Experiment gives SiC (P3m1) a volume of 10.34 Å³/atom (diffraction).
Task: estimate the MACE-MPA-0 (machine-learned potential) result for rhombohedral silicon carbide [R3m, rhombohedral].
Answer: atomic volume 10.7 A^3/atom

As measured, InN (F-43m) has a highest zone-centre phonon of 457 cm⁻¹ (film, Raman scattering).
Task: estimate the PET-OMat-S+D3(BJ) (machine-learned potential) result for wurtzite InN [P63mc] (-2.25% biaxial strain in the (0001) plane) (remark: without LO-TO splitting).
Answer: highest optical phonon frequency at Γ 575 cm⁻¹

Task: estimate the PBE+D3(BJ) result for monoclinic ordered W0.75Mo0.25SSe [Pm, monoclinic] (uniaxial strain ∥ [010]: -1.5%).
Answer: mh* (harmonic average over directions) 0.818 mₑ, ΔE vs. the undeformed cell 2.962 meV atom⁻¹ and stress along the uniaxial loading direction (positive for tension) -3.357 GPa

Task: estimate the DFT-PBEsol result for C14 ZrMn2 [P63/mmc] (spins ferromagnetic).
Answer: near-Fermi-level density of states (DOS, window half-width ≈ 0.4 eV) 1.298 states/eV per atom, spin polarisation of the electronic states near the Fermi level 11.98 % and maximum spin magnetic moment on a single atom 0.865 Bohr magnetons

Q: What does DFT-PBE give for monoclinic ClGaS2Zn [P2/m, monoclinic] (4.5 GPa)?
A: The computed band-gap energy is 0.86 eV.

When Pt (Fm-3m) is measured, the C11 is 347 GPa (cubic, single crystal, 298 K).
Task: estimate the DFT-PBE result for platinum (remark: doubtful).
Answer: c11 307.9 GPa

Task: estimate the MACE-MPA-0 (machine-learned potential) result for Si2CO6 [C2] (-2.4% uniaxial strain along [010]).
Answer: ΔE vs. the undeformed cell 2.717 meV atom⁻¹ and stress along the uniaxial loading direction (positive for tension) -3.336 GPa

Task: estimate the DFT (r2SCAN) result for trigonal AlCNbTi [P-3m1, trigonal].
Answer: lattice parameter a 3.078 angstrom, lattice parameter c 13.86 angstrom, ρ_calc 5.248 g/cc, mean nearest-neighbour distance 2.329 angstrom, shortest Ti nearest-neighbour distance 2.115 angstrom and maximum first-shell bond length around titanium 2.115 angstrom

Q: What does hybrid DFT (HSE06) give for an ultrathin sheet of Sc2SeTe2?
A: The ionization potential (IP) is 5.82 eV.

Task: estimate the SCAN result for tetragonal ordered Cd0.25Mg0.25Zn0.5Se [P-42m, tetragonal] (+2.4% biaxial strain parallel to (110), zero out-of-plane strain).
Answer: mh* (harmonic average over directions) 0.320 mₑ

Q: What does DFT-PBE give for hexagonal La2P2TeZn [P-6m2, hexagonal]?
A: The lattice parameter a is 4.595 angstrom, the lattice parameter c is 11.04 angstrom, the ρ_calc is 4.382 g/cc, the mean nearest-neighbour distance is 2.640 angstrom, the shortest P nearest-neighbour distance is 2.214 angstrom and the maximum first-shell bond length around phosphorus is 2.214 angstrom.

Task: estimate the rVV10 result for rhombohedral cadmium iodide [R-3m, rhombohedral] (remark: without LO-TO splitting).
Answer: highest optical phonon frequency at Γ 141 cm⁻¹

Task: estimate the DFT-PBE result for trigonal MnMoP2 [P-3m1, trigonal].
Answer: near-Fermi-level density of states (DOS, window half-width ≈ 0.2 eV) 0.473 states/eV per atom, Fermi velocity averaged over the Fermi surface 3.984 10⁵ m/s, spin polarisation of the electronic states near the Fermi level -1.43 % and maximum spin magnetic moment on a single atom 1.544 Bohr magnetons

Task: estimate the r2SCAN+rVV10 result for hexagonal Ag3Au3Sn2 [P-6m2, hexagonal] (remark: doubtful: it includes the strain energy of another functional's geometry).
Answer: formation enthalpy -0.02 eV per atom

Task: estimate the DFT (r2SCAN) result for WMoO6 [P4mm] (-1% biaxial strain in the (001) plane) (remark: doubtful).
Answer: lattice parameter c 4.062 angstrom, mean nearest-neighbour distance 1.802 angstrom, shortest Mo nearest-neighbour distance 1.704 angstrom and strain along the (001) plane normal 1.216 %

Q: What does PBEsol+U give for monoclinic HfSe4V [P2_1/c, monoclinic]?
A: The near-Fermi-level density of states (DOS, window half-width ≈ 0.4 eV) is 0.416 states/eV per atom, the spin polarisation of the electronic states near the Fermi level is 49.46 % and the maximum spin magnetic moment on a single atom is 1.779 Bohr magnetons.